With DFT (r2SCAN), we obtain for aluminum nitride (AlN) (space group R3m) a theoretical lowest direct bandgap of 4.910 eV. Experimentally, AlN (F-43m) has a smallest direct gap of 5.93 eV (film, spectroscopic ellipsometry).
Calculations on Cs3RbAg2P2 (space group Pm) with PBEsol+D3(BJ) yield a formation energy from the elements of -0.43 eV/atom.
Calculations on SrCu2O2 (space group I41/amd) with r2SCAN+D4 yield a formation energy from the elements of -1.53 eV/atom.
With DFT (PBEsol), we obtain for PdLiIn2 (space group Fm-3m) a volume per atom of 17.3 Å³/atom.
With WC, we obtain for HfZrZnGa (space group I-4m2) an electronic DOS in a window of about ±0.2 eV centered on the Fermi energy of 0.718 states/eV per atom and an average vF of 3.870 10⁵ m/s.
With hybrid DFT (HSE06), we obtain for cesium hexafluoroiodate(V) (CsIF6) (space group R-3) a theoretical bandgap energy of 5.10 eV.
Calculations on SrV2PdO8 (space group P-3) with PET-MAD-S 1.6 (machine-learned potential) yield a softest optical mode frequency at q = 0 (negative if unstable) of 54.32 1/cm.
Calculations on ScRhPtPd (space group Pmmm) with PBEsol+DMFT yield a largest screened d-shell local moment in the paramagnetic phase of 0.158 μ_B, a maximum equal-time d-shell moment of 1.198 μ_B and a quasiparticle mass enhancement factor m*/mb of 1.128.
Calculations on LaCoZn (space group P-6m2) with WC yield a volume per atom of 19.8 Å³/atom.
Calculations on Pb3SnTe4 (space group P4/mmm) with HISS yield a theoretical lowest direct bandgap of 0.793 eV.
Calculations on LuBiO2I2 (space group P4mm) with optB88-vdW yield a volume per atom of 24.3 Å³/atom.
With PET-OMat-S (machine-learned potential), we obtain for Au3Sn6BiSb2 (space group C2/m) (+0.75% uniaxial strain along [001]) a softest optical mode frequency at q = 0 (negative if unstable) of 45.75 1/cm.